* VBa₃Se₅ (space group I4/mcm): LDA (remark: doubtful: it includes the strain energy of another functional's geometry) formation energy -1.56 eV/atom
* KAgZrF6 (space group P312), at 20 GPa: r²SCAN (remark: without LO-TO splitting) highest zone-center phonon frequency 628 cm-1
* Nb₂WHfC₄ (space group Pmmm): HSE06 formation energy -0.57 eV/atom
* Ca₃SbBr₂Cl (space group P4/mmm): PBEsol mean electron effective mass 0.37 m_e
* full-Heusler Ru₂VSi, at 5 GPa: LAK (remark: not the ground state) density of states within about 0.2 eV of the Fermi level 0.537 states/eV per atom, mean Fermi velocity 2.166 10⁵ m/s, spin polarisation near the Fermi level 99.74 %, largest spin moment on one atom 1.053 μB
* Heusler VNi2Sn (space group Fm-3m): PET-OMat-S (machine-learned potential) volume 13.8 Å³/atom; vs observed: volume 13.74 Å³/atom (diffraction)
* Bi₂Sb₂S₂TeSe₃ (space group Cm): SevenNet-0+D3(BJ) (machine-learned potential) formation energy -0.36 eV/atom
* C40 chromium disilicide: PBEsol bulk modulus 211 GPa; vs observed: bulk modulus 172 GPa (single crystal)
* ZnAsS₃ (space group C2/m), +1.5% biaxial strain in the (001) plane: PBEsol+D3(BJ) volume 19.5 Å³/atom
* ZrHfBa₂O₆ (space group Fm3̄m): HSE06 (remark: without LO-TO splitting) highest zone-center phonon frequency 822 cm-1
* GaRhFeZr (space group F4̄3m): BLYP formation energy -0.52 eV/atom
* HgP₂ (space group I4₁22): PET-OMAD-S (machine-learned potential) (remark: without LO-TO splitting) highest zone-center phonon frequency 451 cm-1
* CoPt3 (space group R-3m): PBEsol formation energy -0.04 eV/atom
* Sn₂HgMgAs₄ (space group I4̄): MACE-MPA-0 (machine-learned potential) formation energy -0.14 eV/atom
* ZnFeY₂C (space group P4/mmm), +1.2% uniaxial strain along [110]: r²SCAN volume 17.9 Å³/atom
* B19 RhMo (space group Pmma), +2.4% uniaxial strain along [010]: PET-OMAD-S (machine-learned potential) lowest optical phonon at the zone centre (negative if imaginary) 97.13 cm⁻¹